Q: What does DD-r2SCANH give for BeZnSeTe (Pmm2)?
A: The calculated smallest direct gap is 2.628 eV.

Q: What does evGW0@PBEsol give for Ga5Sc3N8 (P3m1) (in the Ga5Al3N8 lattice)?
A: The calculated smallest direct gap is 4.329 eV.

Task: estimate the B1WC result for ZnPbSSe (P-6m2).
Answer: calculated smallest direct gap 1.047 eV

Q: What does HSE06 give for LuAgSSe (R-3m) (-3% biaxial strain in the (11-20) plane)?
A: The calculated smallest direct gap is 2.356 eV.

Task: estimate the r2SCAN+D3(BJ)-ATM result for Cd5SSe4 (I-4m2).
Answer: calculated smallest direct gap 1.136 eV

Q: What does evGW0@r2SCAN give for GeSi2 (P-3m1)?
A: The calculated smallest direct gap is 1.998 eV.

Task: estimate the HSE06 result for Li2HgCl3I (P1).
Answer: calculated smallest direct gap 3.523 eV

As measured, Te (P3121) at ambient pressure has a band gap of 0.32 eV (300 K, direct).
Task: estimate the TASK result for tellurium (P3121) (external pressure of 2 GPa).
Answer: calculated smallest direct gap 0.418 eV

Task: estimate the B3PW91 result for LuCuO2 (R-3m) ((10-10)-plane biaxial strain: +2%).
Answer: calculated smallest direct gap 4.546 eV

Task: estimate the HSE06 result for Fr2AgAsCl6 (Fm-3m).
Answer: calculated smallest direct gap 3.270 eV

Task: estimate the HSE06 result for CaSbNO2 (Ima2) (in the SrSbNO2 lattice).
Answer: calculated smallest direct gap 1.796 eV

Q: What does GW (G0W0@HSE06) give for La2WN4 (Fddd)?
A: The calculated smallest direct gap is 2.630 eV.

Task: estimate the GW (G0W0@r2SCAN) result for ZrRu2Si (Fm-3m) (-1% strain applied along the [001] axis).
Answer: calculated smallest direct gap 0.838 eV

Q: What does LDA give for KZrF5 (Immm) ((001)-plane biaxial strain: -1%)?
A: The calculated smallest direct gap is 6.028 eV.

Task: estimate the HSE06 result for CaBiS2Br (C2/m) ((010)-plane biaxial strain: +2%).
Answer: calculated smallest direct gap 2.951 eV

Task: estimate the DD-r2SCANH result for Ga5P4Sb (Imm2) ((100)-plane biaxial strain: +1%).
Answer: calculated smallest direct gap 1.379 eV

Q: What does HSE06 give for CaY2SnO6 (R3) (ε_biax = +4.5% in the (10-10) plane, all other strains zero)?
A: The calculated smallest direct gap is 4.868 eV, the energy relative to the unstrained cell is 48.35 meV/atom and the mean in-plane stress, positive in tension is 11.29 GPa.

Task: estimate the HSE06 result for RbPbSbCl6 (P312) (external pressure of 0.5 GPa).
Answer: calculated smallest direct gap 3.818 eV

As measured, HfS3 (monoclinic ZrSe3-type, P21/m) has a smallest direct gap of 2.3 eV (nanostructure, UV-vis-NIR absorption).
Task: estimate the HSE06+D3(BJ) result for HfS3 (P21/m) (-1.5% uniaxial strain along [010]).
Answer: calculated smallest direct gap 1.910 eV

Q: What does PBEsol give for SrInO6I (P312)?
A: The calculated smallest direct gap is 2.352 eV.

As measured, unstrained InSe (rhombohedral, R3m) has a smallest direct gap of 1.35 eV.
Q: What does r2SCANh give for 3R-indium monoselenide (-2.4% strain applied along the [11-20] axis)?
A: The calculated smallest direct gap is 1.417 eV.

Task: estimate the r2SCAN50 result for GaAl3P2As2 (Pmm2) (at 1.5 GPa).
Answer: calculated smallest direct gap 4.157 eV

Experimentally, unstrained CdS (P63mc) has a band gap of 2.42 eV.
Task: estimate the WC result for cadmium sulfide (P42/mnm) (under uniaxial strain of -3.6% in the [110] direction, other dimensions fixed).
Answer: calculated smallest direct gap 1.107 eV

Task: estimate the PBE0 result for CdZnSi2As4 (I-4) ((100)-plane biaxial strain: -1%).
Answer: calculated smallest direct gap 2.362 eV, energy relative to the unstrained cell 1.666 meV/atom and mean in-plane stress, positive in tension -1.183 GPa

Q: What does HISS give for Sr2AuBiO6 (C2/m) (ε_biax = +1.6% in the (010) plane, all other strains zero)?
A: The calculated smallest direct gap is 3.523 eV.

Measurements on MgSc2Se4 (Fd-3m) find a band gap of 2.3 eV (powder, optical absorption).
Q: What does HSE06+D3 give for MgSc2Se4 (R-3m)?
A: The calculated smallest direct gap is 2.790 eV.

Task: estimate the GW (G0W0@r2SCAN) result for Li2AlH5 (P4/mmm).
Answer: calculated smallest direct gap 4.477 eV

Task: estimate the DD-RSH-CAM result for BaSr2CaSe4 (P2/m) (under uniaxial strain of -3% in the [100] direction, other dimensions fixed).
Answer: calculated smallest direct gap 3.454 eV

Q: What does HSE06 give for RbKH2I4 (I222)?
A: The calculated smallest direct gap is 4.691 eV, the shear modulus (Hill average) is 4.33 GPa, the Young's modulus (Hill average) is 11.14 GPa, the Poisson's ratio (Hill average) is 0.285, the longitudinal speed of sound in a polycrystal is 2.038 km/s and the transverse speed of sound in a polycrystal is 1.117 km/s.

Q: What does DD-r2SCANH give for LuSeCl (F-43m)?
A: The calculated smallest direct gap is 3.515 eV and the median energy of the optical transitions is 7.641 eV.

As measured, MgZnO2 (alloy, P63mc) has a band gap of 4.5 eV (film).
Q: What does LDA give for MgZnO2 (P-4m2) ((001)-plane biaxial strain: -1.5%)?
A: The calculated smallest direct gap is 1.874 eV.

Task: estimate the LDA result for CdAl2SeTe3 (P1) (under uniaxial strain of +3% in the [010] direction, other dimensions fixed).
Answer: calculated smallest direct gap 1.403 eV